Computed values

SrMn₃Ni₆P₅ (strontium manganese nickel phosphide) in P6₃/mmc by GGA-PBE => net magnetic moment 0.00 μB per atom
MnSe (manganese selenide) in R3̄m, biaxial ε∥ = -1%, (112̄0) plane by GGA-PBEsol => volume 18.3 Å³ per atom [experiment: unstrained MnSe (P63mc): volume 24.70 Å³/atom (diffraction)]
InAlAsSb in Pmm2, biaxially strained by +3% in the (100) plane, cell otherwise fixed by GGA-PBE => theoretical band gap 0.00 eV
SnTi₄C₃Ge₂ in P3m1 by GGA-PBEsol => density of states within about 0.2 eV of the Fermi level 0.536 states/eV per atom